Simulation summary

GGA-PBEsol gives a (0001)-oriented surface of Au3 Cu3 Ga1 [P6_3/m] (11.2 Å film) a mean density of states in a window of roughly ±0.2 eV centred on EF of 0.329 states/eV per atom.

BEEF-vdW predicts that a (10-10)-oriented surface of As2 Cs5 Cu1 [R-3m] (7.1 Å film) has a theoretical band gap of 0.00 eV.

r²SCAN+D3(BJ) predicts that a Mg_{Sn} center in chalcopyrite ZnSnP2 (1 in 10) has an energy of substitution of 0.82 eV.

HSE gives a Pb_{Y} center (6-fold site) in X2-Y2SiO5 (1 in 8) a theoretical largest gap near EF of 3.766 eV, a theoretical highest occupied to lowest unoccupied eigenvalue gap of 1.024 eV, a net spin magnetic moment per cell of 1 Bohr magnetons and a maximum site-projected spin moment of 0.310 Bohr magnetons. Experiment gives undoped Y2SiO5 (C2/c) an optical gap of 6.69 eV (8 K).

HISS predicts that a neutral S-on-Pb antisite (site 3 of 3) in PbCdS2 [P1] (24-atom cell) has a theoretical largest gap near EF of 1.885 eV and a theoretical highest occupied to lowest unoccupied eigenvalue gap of 1.885 eV.

GGA-PBEsol gives a neutral S-on-As antisite in a sheet of MnAsS4 (36-atom cell) a mean density of states in a window of roughly ±0.4 eV centred on EF of 0.292 states/eV per atom, a spin polarisation near the Fermi level of -38.42 %, a net spin magnetic moment per cell of 13 Bohr magnetons and a maximum site-projected spin moment of 2.298 Bohr magnetons.

HSE predicts that a (010)-oriented surface of Al3 Au2 Ni1 Sc2 Zr1 [Amm2] (12.5 Å film) has a theoretical band gap of 0.00 eV.

r²SCAN predicts that a W_{Ti} center (site 2 of 2) in C1 Sn1 Ti3 [C2/m] (1 in 18) has an energy of substitution of 1.72 eV.

LDA gives a (001)-oriented surface of Mg1 Na1 Sb1 [P4/nmm] (7.6 Å film) a theoretical direct band gap of 1.255 eV.

rev-vdW-DF2 gives N5 Nb2 Zr3 [C2/m] a mean density of states in a window of roughly ±0.4 eV centred on EF of 0.333 states/eV per atom.

GGA-PBEsol gives a (001) film of In5 Ir2 (about 11 Å thick, with Zn for the outermost In) a mean density of states in a window of roughly ±0.2 eV centred on EF of 0.339 states/eV per atom.

GGA-PBEsol predicts that a (10-10) film of Ga1 Mg1 Pd1 (about 8 Å thick (on the ordered crystal's own axes), with Y for the outermost Ga) has a mean density of states in a window of roughly ±0.2 eV centred on EF of 0.545 states/eV per atom.